Computed values

orthorhombic iron diselenide, +1.2% [010] uniaxial strain by HSE06 (remark: doubtful) => calculated Eg (direct) 2.072 eV
ordered Ge0.125Si0.875 (space group Amm2), +0.5% equibiaxial strain in (100) by LDA => calculated Eg (direct) 0.552 eV
Al3P2As (space group P3m1) by PW91 => calculated Eg (direct) 2.488 eV
Sn2Pt2S7Se (space group Cm) by PBE => calculated Eg (direct) 1.103 eV
KLaTi2O6 (space group P4/mmm), shear strain of +2.4% between the [100] and [001] directions by WC => calculated Eg (direct) 2.009 eV
ordered Sn0.5Si0.5C (space group P-6m2) by PBE0@PBE => calculated Eg (direct) 1.896 eV
WMo3Se8 (space group P-6m2) by HSE06@PBE => calculated Eg (direct) 1.988 eV
alpha-Si3N4 (space group P31c), +2.4% uniaxial strain along [0001] by HSE06@PBE => calculated Eg (direct) 6.356 eV; vs measured: unstrained Si3N4 (P31c): optical gap 5.6 eV (powder, diffuse reflectance edge)